Lu₃RhNi₂ in P4/mmm was studied in HSE06, where its density of states within about 0.2 eV of the Fermi energy equals 0.433 states/eV per atom.

zircon-type lutetium(III) phosphate (-1.5% uniaxial strain parallel to [001]) was studied in sX-LDA, where its calculated E_gap equals 7.8 eV. As measured, unstrained LuPO4 (I41/amd) has a band gap of 8.27 eV (approximate value).

Within PBEsol, LaRuGe2 in R-3m (on the lattice of LaNiGe2) is found to have a density of states within about 0.2 eV of the Fermi energy of 0.579 states/eV per atom, a ⟨v_F⟩ of 4.276 10⁵ m/s, a ⟨ρλ⟩ (orientational average) of 13.94 10⁻¹⁶ Ω m², a basal-plane resistivity scaling figure of merit (ρ_0λ) of 10.51 10⁻¹⁶ Ω m² and a ρλ figure of merit for c-axis transport of 40.23 10⁻¹⁶ Ω m².

Sn₂S₃Te in P3m1 was studied in rVV10, where its mean atomic volume equals 26 Å3/atom.

Within optB86b-vdW, SnGe₂Si₅ in R3m (remark: doubtful: it includes the strain energy of another functional's geometry) is found to have a formation enthalpy of 0.1 eV/atom.

Within PET-OMat-S (machine-learned potential), Mo₃Al₂Cu₃ in P4̄m2 (remark: doubtful: the cell is unstable against strain in DFT) is found to have an elastic constant C11 of 154.0 GPa, an elastic constant C12 of 186.8 GPa, an elastic constant C13 of 157.5 GPa, an elastic constant C33 of 179.2 GPa and an elastic constant C44 of 43.34 GPa.

ramsdellite-type titanium(IV) oxide (+2.4% (100) biaxial strain, out-of-plane dimension fixed) was studied in GFN1-xTB (tight binding), where its elastic strain energy equals 8.703 meV per atom and its ⟨σ_∥⟩ (tension positive) equals 5.553 GPa.

Within HSE06, K3Au2I in P4/mmm (remark: doubtful: it includes the strain energy of another functional's geometry) is found to have a formation enthalpy of -0.7 eV/atom.

Within r2SCAN, LaZnN in P4₂/mmc is found to have a ρλ figure of merit for c-axis transport of 25.36 10⁻¹⁶ Ω m².

In₅PSb₄ in R3m was studied in r2SCAN+SOC, where its mean atomic volume equals 33 Å3/atom.

IrO2 in P42/mnm (+2% uniaxial strain along [110], other dimensions held) was studied in SevenNet-0 (machine-learned potential), where its elastic strain energy equals 5.671 meV per atom and its applied uniaxial stress (σ > 0 for tension) equals 8.210 GPa.

InSnI₃ in C2/m was studied in LDA (remark: doubtful: it includes the strain energy of another functional's geometry), where its formation enthalpy equals -0.7 eV/atom.

Within HSE06, ScAgTe₂ in P3m1 is found to have a calculated E_gap of 1.3 eV.

anhydrous magnesium sulfate in F4̄3m was studied in r2SCAN+D4 (remark: doubtful: it includes the strain energy of another functional's geometry), where its formation enthalpy equals -2.1 eV/atom. Measurements on MgSO4 (phase not stated) find a formation enthalpy of -1261.2 kJ/mol (298 K).

Within HSE06, GaAl₆As₇ in R3m is found to have a calculated E_gap of 2.0 eV.

Within HSE06, Pb4CdSTe4 in R3m is found to have a minimum optical phonon frequency ω_min at the Γ point (imaginary modes negative) of 21.46 cm^-1.

Ba₂Bi₂O₂TeS₂ in C2/m was studied in MS0 (remark: doubtful), where its harmonic average of the effective mass of holes over crystal directions equals 0.582 mₑ.

RbLiBr₂ in Immm (at 4.5 GPa) was studied in r2SCAN+D3(BJ)-ATM, where its calculated smallest valence-to-conduction band gap at the same k-point equals 5.148 eV.

Within LDA, Cd₂Si₂P₃Bi in C2 is found to have a calculated smallest valence-to-conduction band gap at the same k-point of 0.513 eV.

kotulskite (palladium monotelluride) was studied in TPSS, where its density of states within about 0.2 eV of the Fermi energy equals 0.519 states/eV per atom and its ⟨v_F⟩ equals 5.791 10⁵ m/s.

Zr₄Zn₃In in P4/mmm (lattice fixed to that of Zr₄Au₃In) was studied in PBEsol, where its mean distance to the closest neighbouring atom equals 2.963 Å and its mean distance d_avg of the 12 nearest atoms from the Zn site equals 3.002 Å.

Within PBEsol, trilithium antimonide in Pm3̄n is found to have a mean atomic volume of 17 Å3/atom. Measurements on Li3Sb (Fm-3m) find a volume of 17.64 Å³/atom (diffraction).

Ta₂MoN₃ in R32 (+2% strain along the [0001] axis, no transverse cell relaxation) was studied in HSE06, where its density of states within about 0.2 eV of the Fermi energy equals 0.337 states/eV per atom, its elastic strain energy equals 10.53 meV per atom and its applied uniaxial stress (σ > 0 for tension) equals 15.69 GPa.

V₅MoN₆ in P6̄2m was studied in HSE06, where its density of states within about 0.4 eV of the Fermi energy equals 0.130 states/eV per atom.